Al6CN14Sc9 in No. 12 | DFT (PBEsol) (remark: doubtful: the moment doesn't fit the electron count, so bands are partly filled on this k-mesh) | largest atomic spin magnetic moment: 0.140 μ_B
B2CoFe in No. 26, (010) slab, 7.8 Å film | DFT (PBEsol) | average DOS within approximately ±0.2 eV of the Fermi level: 0.766 states/eV per atom | spin polarization near EF: -38.70 % | largest atomic spin magnetic moment: 2.064 μ_B
TiS3 (titanium trisulphide), nanosheet | DFT (PBE) | VBM depth below vacuum: 5.39 eV
As3Ga4P in No. 215, neutral antisite As on the P sublattice, 32-atom cell | PBE+D3 | calculated widest gap in the density of states around EF: 0.426 eV | calculated energy gap between occupied and unoccupied states: 0.426 eV [measured: As3Ga4P (alloy, F-43m): band gap 1.72 eV (film, photoluminescence)]
Pb4SSe2Te in No. 47, Br substituting for S, 1 in 4 | DFT (r2SCAN) (remark: doubtful) | substitution energy: 0.14 eV
CdN2Zr in No. 166 | DFT (PBE) (remark: doubtful: it includes the strain energy of another functional's geometry) | E_form: -0.69 eV/atom
AsNbS4 in No. 8, nanosheet, 2 layers | r²SCAN+rVV10 (remark: doubtful) | E_vac − EF: 5.90 eV
Al12NbTa2W in No. 47, Ge substituting for Al (site 1 of 6), 1 in 24 | DFT-LDA | average DOS within approximately ±0.4 eV of the Fermi level: 0.242 states/eV per atom
GeSc2Te4 in I-4m2, (100) surface, 8.7 Å film | DFT-LDA | calculated band gap: 0.44 eV
FeS4Ti2 in No. 12, (001) slab, 5.1 Å film | DFT (PBEsol) (remark: doubtful) | avg. NN distance rNN: 2.238 Å | film thickness measured between the outermost atomic centers: 4.436 Å | shortest interatomic distance d_min: 2.201 Å
HOY in No. 129 | vdW-DF-cx (remark: doubtful: it includes the strain energy of another functional's geometry) | E_form: -2.49 eV/atom
BiSb3Se2Te4 in No. 8, nanosheet, 2 layers | PBE+D3(BJ) | cleavage energy: 0.45 J m⁻²